Calculated properties

Task: estimate the HSE06 result for FrGaO2 (I-42d).
Answer: volume per atom 18.5 Å³ per atom

Task: estimate the HSE06 result for RhPt (Pm-3m) (remark: without LO-TO splitting).
Answer: highest phonon wavenumber at q = 0 (without LO–TO splitting) 175 1/cm

Q: What does PBEsol give for BaCaF4 (Cmc21)?
A: The heat of formation is -3.86 eV per atom.

Q: What does r2SCAN give for MgScIrPb (F-43m)?
A: The volume per atom is 18.5 Å³ per atom.

Q: What does PBEsol give for CeCuGe (P63/mmc) (under biaxial strain of +1.6% in the (0001) plane)?
A: The volume per atom is 19.7 Å³ per atom.
When unstrained CeCuGe (P63/mmc) is measured, the volume is 21.15 Å³/atom (diffraction).

Q: What does HISS give for RuRh3 (Pmmm)?
A: The D(E) averaged from about 0.2 eV below to about 0.2 eV above EF is 0.788 states/eV per atom and the ⟨vF⟩ is 5.931 10⁵ m/s.

Q: What does HSE12s give for RuIrNiAl3 (P3m1)?
A: The calculated band gap is 0.00 eV.

Task: estimate the optPBE-vdW result for CsBaBr3 (Pnma).
Answer: volume per atom 41.9 Å³ per atom

Task: estimate the PBEsol result for Li2RaSiS4 (I-42m).
Answer: static k value 9.0

Q: What does r2SCAN give for SrYAgS3 (Cmcm)?
A: The average electron effective mass is 0.74 m_e.

Task: estimate the PBEsol result for InP (P63/mmc) (external pressure of 2 GPa).
Answer: volume per atom 20.2 Å³ per atom
Experiment gives InP (F-43m) at ambient pressure a volume of 25.03 Å³/atom (diffraction).

Q: What does PBEsol give for SrGaAlTeSe3 (Aem2)?
A: The bulk modulus K is 31 GPa.

Task: estimate the r2SCAN result for 4H-Ge (P63/mmc).
Answer: lowest Γ-point phonon frequency excluding acoustic modes (imaginary reported as negative) 51.85 1/cm

Task: estimate the PBEsol result for MgCd2HgTe4 (Amm2).
Answer: lowest Γ-point phonon frequency excluding acoustic modes (imaginary reported as negative) 22.35 1/cm, orientation-averaged phonon thermal conductivity at 300 K 2.065 W/m·K and mean κ_lat of the monoisotopic crystal at T = 300 K 2.081 W/m·K

Task: estimate the MACE-MPA-0 (machine-learned potential) result for Mg2AlNbO6 (R3) (remark: without LO-TO splitting).
Answer: highest phonon wavenumber at q = 0 (without LO–TO splitting) 766 1/cm

Task: estimate the PBEsol result for Cu2GaBSe4 (I-4) (remark: without LO-TO splitting).
Answer: highest phonon wavenumber at q = 0 (without LO–TO splitting) 539 1/cm